DFT results

HSE06 gives ZnTe (No. 136) a computed smallest valence-to-conduction band separation at the same k-point of 2.41 eV and a computed Eg (with SOC) of 2.11 eV. In experiments on ZnTe (F-43m), the band gap is 2.26 eV and the band gap is 2.26 eV (298 K).
r2SCAN+rVV10 gives InTe2 (P63/mmc) a mass density of 6.77 g/cm3, an E_compound − E_competing phases of 200 meV per atom, a cohesive energy (E_coh) of 2.71 eV atom⁻¹ and a density of states at the Fermi level of 0.57 per eV per atom.
r2SCAN+U predicts that MnLiF3 (No. 161) has a shear modulus of 32 GPa and an elastic modulus (E) of 82 GPa.
r2SCAN+rVV10 predicts that K2SiC23N(PF6)F6 (P1) has a shear modulus of 55 GPa.
r2SCAN+rVV10 gives NbNF2 (No. 33) a mass density of 4.12 g/cm3, an E_compound − E_competing phases of 78 meV per atom and a cohesive energy (E_coh) of 5.73 eV atom⁻¹.
r2SCAN+U gives CuO (No. 15) a shear modulus of 47 GPa and an elastic modulus (E) of 127 GPa.
r2SCAN gives the (015) face of MoV (No. 74) a surface formation energy of 3.21 J m⁻².
r2SCAN+U gives CrO5S (No. 15) a mass density of 3.50 g/cm3 and an E_compound − E_competing phases of 63 meV per atom.
PBEsol predicts that the (001) face of Be2Sb2O7 (No. 2) has a surface formation energy of 1.00 J m⁻².
r2SCAN+U gives CrMnSiO4 (No. 14) an enthalpy of formation of -2.43 eV atom⁻¹.
r2SCAN predicts that ScTi4Al15 (I4/m) has a mass density of 3.32 g/cm3, an E_compound − E_competing phases of 35 meV per atom, a cohesive energy (E_coh) of 4.25 eV atom⁻¹ and a density of states at the Fermi level of 0.43 per eV per atom.
diffusion Monte Carlo on cohesion (with LDA's fixed nodes) predicts that uzonite (As4S5) has a DMC cohesive energy of 3.02 eV atom⁻¹.
r2SCAN+rVV10 predicts that TaSnGaO6 (No. 33) has an enthalpy of formation of -2.46 eV atom⁻¹.
r2SCAN+rVV10 gives Cu2SnPS4F (P-1) a mass density of 3.97 g/cm3, an E_compound − E_competing phases of 117 meV per atom and a cohesive energy (E_coh) of 3.79 eV atom⁻¹.
r2SCAN+rVV10 gives the (201) face of ThCrS3 (No. 62) a surface formation energy of 0.99 J m⁻².
r2SCAN gives Ru2Co15Lu2 (No. 8) a shear modulus of 71 GPa and an elastic modulus (E) of 188 GPa.
r2SCAN predicts that YCa2P (No. 139) has a mass density of 2.94 g/cm3, an E_compound − E_competing phases of 208 meV per atom, a cohesive energy (E_coh) of 3.65 eV atom⁻¹ and a density of states at the Fermi level of 0.35 per eV per atom.
r2SCAN predicts that GaFeIr2 (No. 124) has an E(lowest non-altermagnetic order) − E(lowest altermagnetic order) of 16.9 meV per magnetic atom, an average altermagnetic (AM) splitting of opposite-spin bands of 0.069 eV, a largest altermagnetic band splitting of 0.60 eV and a transport spin polarization for the optimal current direction of 69 %.
r2SCAN predicts that VTi2Li2N5 (No. 14) has an enthalpy of formation of -1.36 eV atom⁻¹.
r2SCAN+U predicts that Mn3F8 (No. 14) has a volume of 13.4 Å^3/atom.
r2SCAN+rVV10 gives Cu2Hg2SnSe5 (C2221) a mass density of 6.87 g/cm3, an E_compound − E_competing phases of 16 meV per atom, a cohesive energy (E_coh) of 2.97 eV atom⁻¹ and a density of states at the Fermi level of 0.01 per eV per atom.
r2SCAN+U gives Mo2O3 (No. 167) a maximum atomic magnetic moment μ_max of 1.70 μ_B, a volume magnetization μ0M of 0.00 T and a ferromagnetic stabilization energy relative to the lowest competing magnetic order of -203 meV per magnetic atom.
r2SCAN gives Sn2Ge (No. 12) a mass density of 5.56 g/cm3, an E_compound − E_competing phases of 27 meV per atom, a cohesive energy (E_coh) of 3.44 eV atom⁻¹ and a density of states at the Fermi level of 0.01 per eV per atom.
r2SCAN gives YCa2Se (No. 129) an enthalpy of formation of -0.99 eV atom⁻¹.
r2SCAN predicts that Mo2MgCuN3 (No. 156) has a net magnetic moment μ of 0.00 μ_B/atom.
r2SCAN predicts that Ir5Mo4Ge (No. 38) has an enthalpy of formation of -0.26 eV atom⁻¹.
r2SCAN gives LaTi4Pd2 (Pmmn) a net magnetic moment μ of 0.00 μ_B/atom.
r2SCAN+U gives Be2VP2O8 (No. 147) a maximum atomic magnetic moment μ_max of 2.37 μ_B, a volume magnetization μ0M of 0.00 T and a ferromagnetic stabilization energy relative to the lowest competing magnetic order of -2 meV per magnetic atom.
r2SCAN predicts that TaAg2SbO6 (No. 148) has an enthalpy of formation of -1.66 eV atom⁻¹.
r2SCAN gives Nb8Mn12Be3Zn (P2/m) an enthalpy of formation of -0.08 eV atom⁻¹.
r2SCAN+U gives AlInNi2O5 (No. 2) a volume of 10.6 Å^3/atom.
r2SCAN predicts that CdAg2GeO4 (No. 13) has a mass density of 7.21 g/cm3, an E_compound − E_competing phases of 5 meV per atom and a cohesive energy (E_coh) of 3.84 eV atom⁻¹.